Calculated properties

According to LDA, CuSrF$_{4}$ (No. 140) has a largest local magnetic moment (spin contribution) of 0.648 μB.
At the PBEsol level, Sn$_{2}$AlGaNi$_{4}$ (No. 47) shows a cell volume per atom of 14 A^3/atom.
According to r2SCAN, InZn$_{2}$YMg (No. 119) has an E$_{form}$ of -0.4 eV atom⁻¹.
According to PBEsol, Zn$_{3}$SeTe$_{2}$ (No. 25) has a hole effective mass m$_{h}$* harmonically averaged over directions of 0.209 m₀, a Hill shear modulus of 25.41 GPa, a polycrystalline Young's modulus (Hill) of 65.96 GPa, a Poisson's ratio ν$_{H}$ in the Hill approximation of 0.298 and a longitudinal wave velocity of the polycrystalline aggregate of 3.952 km s⁻¹.
At the MACE-MPA-0+D3(BJ) (machine-learned potential) level, InSiTe$_{3}$ (No. 162) shows a cell volume per atom of 31 A^3/atom.
At the r2SCAN level, C15 NbCo2 (Fd-3m) (+2% uniaxial strain along [111]) shows a cell volume per atom of 13 A^3/atom. Measurements on unstrained NbCo2 (Fd-3m) find a volume of 12.95 Å³/atom (diffraction).
At the PBEsol level, Ac3LuO4Se2 (Cm) shows a low-frequency dielectric constant of 16.
According to HSE06, Ba3MgO (Pm-3m) (-1% biaxial strain in the (001) plane) has a cell volume per atom of 35 A^3/atom.
At the PBEsol on HSE06 bands + SOC level, AlRbSi (No. 194) shows an isotropically averaged electron mobility μ$_{e}$ at 300 K of 317.5 cm² V⁻¹ s⁻¹, a μ$_{e}$ in the basal plane at 300 K of 402.3 cm² V⁻¹ s⁻¹, an electron mobility (∥ c, 300 K) of 147.9 cm² V⁻¹ s⁻¹, a p-type carrier mobility at 300 K (orientational average) of 43.39 cm² V⁻¹ s⁻¹, a basal-plane hole mobility at 300 K of 64.35 cm² V⁻¹ s⁻¹ and a hole mobility parallel to c at T = 300 K of 1.480 cm² V⁻¹ s⁻¹.
At the HSE06 level, Cu2In2STe2Se (P1) (remark: doubtful: it includes the strain energy of another functional's geometry) shows an E$_{mix}$ (ref. Cu$_{2}$In$_{2}$SSe$_{3}$ and Cu$_{2}$In$_{2}$STe$_{3}$, both C2) of 3.811 meV atom⁻¹.
According to r2SCAN, MgScAuPt (P4mm) has a DOS near E$_{F}$ (about ±0.2 eV) of 0.423 states/eV per atom, a mean Fermi velocity ⟨v$_{F}$⟩ of 7.293 10⁵ m/s, a ħω_p (directional average) of 6.616 eV, an ab-plane unscreened plasma frequency of 6.428 eV, a bare c-axis plasma frequency ω$_{p}$,c of 6.976 eV and an orientation-averaged ρλ product of 9.632 10⁻¹⁶ Ω m².
According to PET-OMat-S (machine-learned potential), TiIrCuAl6 (P4mm) has a second-order elastic constant C$_{44}$ of 53.55 GPa, a Poisson's ratio ν$_{H}$ in the Hill approximation of 0.290, a longitudinal wave velocity of the polycrystalline aggregate of 5.743 km s⁻¹, a S-wave velocity of the polycrystalline material of 3.121 km s⁻¹ and a Debye temperature from elastic wave velocities of 397.4 K.
At the PBEsol+DMFT level, CoMn$_{2}$Ge (No. 216) shows a calculated E$_{g}$ of 0.0 eV.
According to PET-MAD-S 1.6 (machine-learned potential), BiAuOTe (No. 67) has a lowest zone-center optical phonon frequency (negative if imaginary) of 15.33 cm^-1.
According to r2SCAN, Sc$_{2}$Sr$_{2}$Si$_{2}$PN$_{5}$ (No. 1) has a cell volume per atom of 15 A^3/atom.
According to r2SCAN, Ca$_{2}$Sr$_{2}$AsS$_{2}$Cl (No. 44) has a crystallographic density D$_{x}$ of 3.337 g/cm3, an average nearest-neighbor distance of 2.911 Å, a lattice parameter along the a axis of 5.921 Å, a cell length b of 6.015 Å, a c-axis lattice parameter of 12.01 Å and a ⟨d$_{NN}$⟩ (Sr site, 6-fold coordination) of 3.017 Å.
According to r2SCAN+SOC, Zn$_{3}$Rh$_{2}$La (No. 191) has a DOS near E$_{F}$ (about ±0.4 eV) of 0.516 states/eV per atom.
At the r2SCAN level, Cu$_{9}$AuAl$_{2}$ (No. 164) shows an E$_{form}$ of -0.1 eV atom⁻¹.
At the BEEF-vdW level, Ga$_{3}$Ir$_{2}$ (No. 164) shows a second-order elastic constant C$_{33}$ of 255.6 GPa, a second-order elastic constant C$_{44}$ of 37.70 GPa, a Poisson's ratio ν$_{H}$ in the Hill approximation of 0.365, a longitudinal wave velocity of the polycrystalline aggregate of 4.222 km s⁻¹, a S-wave velocity of the polycrystalline material of 1.948 km s⁻¹ and a Debye temperature from elastic wave velocities of 257.3 K.
According to PBEsol, Cd3HgS4 (R3m) (remark: doubtful) has an orientation-averaged phonon thermal conductivity at 300 K of 3.029 W m⁻¹ K⁻¹, a κ$_{ph}$ ∥ c at 300 K of 1.758 W m⁻¹ K⁻¹ and a Tr(κ$_{L}$)/3 at 300 K with zero isotopic mass variance of 3.106 W m⁻¹ K⁻¹.
At the PBEsol level, NaScTe$_{2}$ (No. 160) (remark: doubtful: the cell is unstable against strain in DFT) shows a second-order elastic constant C$_{11}$ of 55.98 GPa, a second-order elastic constant C$_{12}$ of 19.76 GPa, a second-order elastic constant C$_{13}$ of 18.12 GPa, a second-order elastic constant C$_{33}$ of 71.61 GPa and a second-order elastic constant C$_{44}$ of -9.39 GPa.
At the rev-vdW-DF2 level, germanium(II) oxide (GeO) (No. 31) shows a cell volume per atom of 16 A^3/atom.
At the PBEsol level, Rh$_{2}$W (No. 71) shows a Poisson's ratio ν$_{H}$ in the Hill approximation of 0.302, a longitudinal wave velocity of the polycrystalline aggregate of 5.756 km s⁻¹, a S-wave velocity of the polycrystalline material of 3.065 km s⁻¹ and a Debye temperature from elastic wave velocities of 421.5 K.
According to r2SCAN, InScAlN$_{3}$ (No. 10) has a hole effective mass m$_{h}$* harmonically averaged over directions of 0.452 m₀.